Simulation summary

When monoclinic OsSbSe (space group P21/c, #14) is calculated with hybrid DFT (HSE06), the calculated E_gap is 1.82 eV. When monoclinic RbMoRe2As3 (space group Pm, #6) is calculated with hybrid DFT (HSE06), the calculated E_gap is 0.56 eV. When tetragonal LiCd2InTe4 (space group I-42m, #121) is calculated with hybrid DFT (HSE06), the calculated E_gap is 1.93 eV. We ran DFT (r2SCAN) on Ba4Mn2Fe2O9 (space group C2) and found that its calculated E_gap is 0.40 eV. We ran DD-r2SCANH with spin-orbit coupling on orthorhombic MgTa2S4 (space group Pnnm, #58) and found that its calculated E_gap is 0.95 eV. When cubic K2CuScF6 (space group Fm-3m, #225) is calculated with hybrid DFT (HSE06), the calculated E_gap is 3.46 eV. We ran r2SCAN+rVV10 on CsCuSe (space group Cmce) and found that its calculated E_gap is 0.98 eV. We ran hybrid DFT (HSE06) on monoclinic lithium rubidium molybdate (space group Cc, #9) and found that its calculated E_gap is 6.14 eV. We ran DFT (r2SCAN) on rhombohedral NaMgAgC4 (space group R3m, #160) and found that its calculated E_gap is 2.77 eV. When Rb2KBF6 (space group Fm-3m) is calculated with hybrid DFT (HSE06), the calculated E_gap is 8.86 eV. When triclinic LiHB2O4 (space group P1, #1) is calculated with r2SCAN0, the calculated E_gap is 10.30 eV. When tetragonal Cu2MoSe4 (space group P-42c, #112) is calculated with DD-r2SCANH with spin-orbit coupling, the calculated E_gap is 1.44 eV. We ran hybrid DFT (HSE06) on CdAuF7 (space group P-1) and found that its calculated E_gap is 3.54 eV. When SrZrN2 (space group R-3m) is calculated with hybrid DFT (HSE06), the calculated E_gap is 1.17 eV. When cubic BaCaBiScO6 (space group F-43m, #216) is calculated with hybrid DFT (HSE06), the calculated E_gap is 3.76 eV. We ran hybrid DFT (HSE06) on cubic K2TlBiCl6 (space group Fm-3m, #225) and found that its calculated E_gap is 2.44 eV. When hexagonal HfNiGe (space group P63mc, #186) is calculated with DFT (r2SCAN), the calculated E_gap is 0.00 eV. We ran DFT-PBEsol on hexagonal Nb4VS8 (space group P63/mmc, #194) and found that its calculated E_gap is 0.00 eV. We ran hybrid DFT (HSE06) on rhombohedral MnTcO3 (space group R-3, #148) and found that its calculated E_gap is 2.81 eV. When orthorhombic LaGdPt (space group Pnma, #62) is calculated with DFT (r2SCAN), the calculated E_gap is 0.00 eV. We ran DFT-PBE on LiZrPtIn (space group F-43m) and found that its calculated E_gap is 1.06 eV. We ran DFT (r2SCAN) on Ba2NiIrO6 (space group P63mc) and found that its calculated E_gap is 0.82 eV. We ran hybrid DFT (HSE06) on K3InF6 (space group P21/c) and found that its calculated E_gap is 7.71 eV. We ran r2SCAN+rVV10 on monoclinic LuBiSe3 (space group C2/m, #12) and found that its calculated E_gap is 1.47 eV. When K2NbRhP2 (space group Ibam) is calculated with hybrid DFT (HSE06), the calculated E_gap is 0.00 eV. Experiment gives KH2PO4 (tetragonal paraelectric, I-42d) a band gap of 7.6 eV. When monoclinic monopotassium phosphate (space group Cm, #8) is calculated with r2SCAN0, the calculated E_gap is 8.16 eV. When ZrCu2P2 (space group P-3m1) is calculated with hybrid DFT (HSE06), the calculated E_gap is 0.00 eV. When monoclinic Cu5ScS4 (space group Pm, #6) is calculated with hybrid DFT (HSE06), the calculated E_gap is 1.54 eV. We ran r2SCAN+U on Li3Cr4F12 (space group R-3) and found that its calculated E_gap is 1.41 eV. When rhombohedral MgTiN2 (space group R-3m, #166) is calculated with r2SCANh, the calculated E_gap is 1.25 eV. We ran hybrid DFT (HSE06) on monoclinic Cu2SeS3 (space group P21, #4) and found that its calculated E_gap is 0.00 eV. When monoclinic SrSnP2Se6 (space group Pc, #7) is calculated with r2SCAN+rVV10, the calculated E_gap is 1.84 eV.